Calculated properties

Mn5Ti3 in Im-3m; DFT-PBEsol; cell volume per atom: 12.0 Å³ per atom
Cd2BeSeTe2 in Imm2, (010) slab, 6.4 Å thick film; hybrid DFT (HSE06); calculated bandgap energy: 1.70 eV
SnGa3Cu4Sr2 in P-4m2, neutral Ga vacancy (VGa) (4-fold site), 30-atom supercell, referenced to the pure elements; PET-OMAD-S (machine-learned potential); energy of formation: 1.23 eV
Pt8PdAl2 in C2/m, (001) surface, 17.8 Å film; hybrid DFT (HSE06); calculated bandgap energy: 0.00 eV
Au4CuGa in Cmmm; DFT (r2SCAN); E_form: -0.08 eV per atom
TlSe-type GaInTe2, (100) slab, 8.3 Å thick film; DFT-PBEsol; ionization potential: 4.99 eV
bcc columbium; PET-OMAD-S (machine-learned potential); G_H: 22.19 GPa; Young's modulus (Voigt–Reuss–Hill average): 63.40 GPa; c11: 196.3 GPa; c12: 123.0 GPa; c44: 15.66 GPa; Hill-averaged Poisson ratio: 0.428 [experiment: shear modulus 37.5 GPa (bcc), Young's modulus 103 GPa (bcc, 298 K), C11 246 GPa (single crystal, 298 K, adiabatic), C12 134 GPa (single crystal, 298 K, adiabatic), C44 28.7 GPa (single crystal, 300 K), Poisson's ratio 0.38]
AuPt3La4 in Pmm2, neutral Au on the Pt site (AuPt) (site 3 of 3), 32-atom supercell, referenced to the pure elements; DFT-PBEsol; energy of formation: 0.55 eV
IrTiSi in P31m, substitutional Mn impurity at the Ti site (MnTi), substitution level 1/9; PET-OMat-S (machine-learned potential); substitution energy E_sub: 1.43 eV
Ga3Cu3Pd in P6_3/m, (0001) slab, 6.3 Å thick film; DFT (r2SCAN); average nearest-neighbor distance ⟨d_NN⟩: 2.566 Å; separation of the film's two opposite outermost atomic planes: 4.512 Å; minimum nearest-neighbour distance: 2.549 Å
BiSb7S12 in Pm; r²SCAN+D3(BJ); cell volume per atom: 24.5 Å³ per atom
BiInAg in F-43m, (110) slab, 7.2 Å thick film; DFT-PBEsol; calculated bandgap energy: 0.00 eV
americium(III) oxychloride in P4/nmm; hybrid DFT (HSE06); highest spin magnetic moment among all atomic sites: 5.380 μ_B
Cu3Au2 in R-3m, (0001) slab, 3.6 Å thick film; r²SCAN+rVV10 (remark: doubtful: the k-mesh, or the interpolation on it, may be too coarse); work function: 5.21 eV
VMoC in P3m1, Re substituting for Mo, 25% Re; DFT-PBEsol; density of electronic states g(E) within roughly 0.4 eV on either side of the Fermi level: 0.485 states/eV per atom
CaSnO3 in Cmcm; DFT-PBEsol; bulk modulus B_0: 141 GPa [experiment: CaSnO3 (Pnma): bulk modulus 162.6 GPa (single crystal, single-crystal X-ray diffraction under pressure)]